Crystal & Symmetry & experiment & Method & Compression modulus [GPa] \\
\hline
ScGeO & No. 129 & - & DFT-r2SCAN & 93 \\
ScNi & No. 221 & - & DFT-PBEsol & 120 \\
orthorhombic SmCrO3 & - & - & r2SCAN+U & 201 \\
In4Bi3As & No. 221 & - & r2SCAN+rVV10 & 54 \\
NiAlO3 & No. 2 & - & DFT-r2SCAN & 232 \\
AcAsO & No. 63 & - & DFT-r2SCAN & 69 \\
Cu2MgGeSeS3 & No. 8 & - & DFT-r2SCAN & 73 \\
BaSrNbSiO6 & No. 216 & - & DFT-PBEsol & 196 \\
Y2Pd5Au5 & No. 12 & - & DFT-r2SCAN & 139 \\
LiCdBO3 & No. 2 & - & DFT-r2SCAN & 87 \\
Sr2Ca(BO3)2 & No. 12 & - & DFT-r2SCAN & 99 \\
hexagonal perovskite BaNiO3 & - & - & r2SCAN+U+rVV10 & 104 \\
Y2AuGa3 & No. 156 & - & DFT-PBEsol & 88 \\
HfZr5C5 & No. 12 & - & DFT-r2SCAN & 204 \\
TaSb2 & No. 12 & bulk modulus = 131.2 GPa (monoclinic, third-order Birch-Murnaghan fit, high-pressure synchrotron XRD) & DFT-r2SCAN & 109 \\
CdAs2 & No. 98 & - & r2SCAN+rVV10 & 48 \\
Ga2GeO5 & No. 2 & - & r2SCAN+rVV10 & 161 \\
Pb3MoO6 & No. 15 & - & r2SCAN+rVV10 & 24 \\
ZrMo2O8 & No. 163 & bulk modulus = 17 GPa (α) & r2SCAN+rVV10 & 35 \\
antiperovskite Sr3GeO & No. 62 & - & r2SCAN+rVV10 & 51 \\
PtZnGe & No. 62 & - & DFT-r2SCAN & 95 \\
cristobalite-type BAsO4 & I-4 & bulk modulus = 49 GPa (powder, high-pressure X-ray diffraction) & DFT-r2SCAN & 58 \\
Zintl phase NaTl & - & - & DFT-r2SCAN & 24 \\
Sr2Cu(PO4)2 & C2/m & - & r2SCAN+U & 74 \\